brownmillerite Sr₂MnGaO₅
functional: r2SCAN+rVV10
cell volume per atom: 13 Å³ per atom
measured: volume = 13.46 Å³/atom (diffraction)

Tl₂ScTa₃O₁₀ (Cm, No. 8)
functional: DFT (r2SCAN)
formation energy per atom: -2.8 eV/atom

FeBe₂ (Fd3̄m, No. 227)
functional: DFT (PBE)
magnetic moment: 0.6 μB/atom
measured: FeBe2 (P63/mmc): net moment = 0.647 μB/atom (at 5 K, by magnetisation measurements)

CsCdAuTe₂ (Cmme, No. 67)
functional: hybrid DFT (HSE06)
calculated band gap: 2.6 eV

NiMnCr₂O₆ (R3, No. 146)
functional: DFT (r2SCAN)
max. atomic moment: 2.61 μ_B
μ_0M_s: 0.86 T
energy change from FM to the most stable non-FM ordering: -49 meV per magnetic atom

Rb₂AgVSe₄ (I4̄2m, No. 121)
functional: hybrid DFT (HSE06)
calculated band gap: 1.8 eV

NiTcO3 (R-3)
functional: PBE+U
max. atomic moment: 1.64 μ_B
μ_0M_s: 0.00 T

LuSF (P4/nmm, No. 129)
functional: r2SCANh
calculated band gap: 2.4 eV

MgRh2Sn (Fm-3m)
functional: DFT (r2SCAN)
calculated band gap: 0.0 eV

Tl₂CdSiTe₄ (I4̄2m, No. 121)
functional: DFT (r2SCAN)
ρ: 6.73 g/cm³
energy relative to competing phases: -13 meV atom⁻¹
cohesive energy per atom: 2.74 eV/atom
measured: density = 7.075 g/cm³ (tetragonal, X-ray density)

BaCa₃O₄ (Pm3̄m, No. 221)
functional: DFT (r2SCAN)
formation energy per atom: -2.9 eV/atom

Cs4HfSe4 (P42/nmc), no spin
functional: DFT (PBE)
ρ: 4.24 g/cm³
cohesive energy per atom: 3.53 eV/atom

CuCdBS₃ (P2₁, No. 4)
functional: HSEsol
cell volume per atom: 17 Å³ per atom

Cs₂NaPbF₆ (Fm3̄m, No. 225)
functional: r2SCAN+U
max. atomic moment: 0.17 μ_B
μ_0M_s: 0.00 T
energy change from FM to the most stable non-FM ordering: -2 meV per magnetic atom

YCrB4 (Cmmm), no spin
functional: DFT (r2SCAN)
ρ: 5.24 g/cm³
cohesive energy per atom: 6.05 eV/atom
density of states at the Fermi level: 0.06 per eV per atom
measured: YCrB4 (YCrB4 type, Pbam): density = 5.14 g/cm³

RuOCl3 (P42/mnm)
functional: r2SCAN+rVV10
magnetic moment: 0.0 μB/atom

Tl3InCl6 (R-3)
functional: HSEsol
magnetic moment: 0.0 μB/atom

NaBiF₄ (Pmn2₁, No. 31)
functional: hybrid DFT (HSE06)
cell volume per atom: 14 Å³ per atom

LaAuGe (I4₁md, No. 109)
functional: the RPA on formation and cohesion (on PBEsol's orbitals)
RPA formation energy: -0.83 eV/atom

monoclinic Li₂MnO₃
functional: DFT (r2SCAN)
max. atomic moment: 2.48 μ_B
μ_0M_s: 0.00 T
energy change from FM to the most stable non-FM ordering: -1 meV per magnetic atom
measured: ordered moment = 2.29 μB (monoclinic layered honeycomb, single crystal, for Mn, 10 K, single-crystal neutron diffraction)

RbCdGeAs₂ (P1̄, No. 2)
functional: hybrid DFT (HSE06)
calculated band gap: 1.4 eV

CsAgC₄Cl₂ (P2₁/m, No. 11)
functional: r2SCAN+rVV10
ρ: 4.04 g/cm³
energy relative to competing phases: 33 meV atom⁻¹
cohesive energy per atom: 5.40 eV/atom
density of states at the Fermi level: 0.00 per eV per atom

K₂Pb₂Se₃ (C2/c, No. 15)
functional: r2SCAN+rVV10
calculated direct gap Eg^dir: 1.63 eV

CoVCl₆ (R3̄, No. 148)
functional: r2SCAN+U+rVV10
remark: the magnetic order is undecided
max. atomic moment: 2.65 μ_B
μ_0M_s: 0.00 T
energy change from FM to the most stable non-FM ordering: -13 meV per magnetic atom

VF₃ (Pnma, No. 62)
functional: r2SCAN+U
magnetic moment: 0.5 μB/atom

CsBrF₂ (R3̄m, No. 166)
functional: hybrid DFT (HSE06)
calculated band gap: 4.8 eV

YC₄ (Pbam, No. 55)
functional: DFT (PBE)
ρ: 4.44 g/cm³
cohesive energy per atom: 7.00 eV/atom
density of states at the Fermi level: 0.21 per eV per atom

BeCr₁₂GeO₂₁ (R3̄, No. 148)
functional: r2SCAN+U
ρ: 5.09 g/cm³
energy relative to competing phases: 53 meV atom⁻¹

CsPbCl₃ (Fddd, No. 70)
functional: hybrid DFT (HSE06)
calculated band gap: 4.6 eV

Pb₂OBrCl (Cmme, No. 67)
functional: r2SCAN+rVV10
magnetic moment: 0.0 μB/atom

TlF (Pbcm, No. 57)
functional: hybrid DFT (HSE06)
formation energy per atom: -1.7 eV/atom
measured: formation enthalpy = -324.6 kJ/mol (298 K)

2H-BaNiO₃ (P6₃/mmc, No. 194)
functional: r2SCAN+U
B0: 99 GPa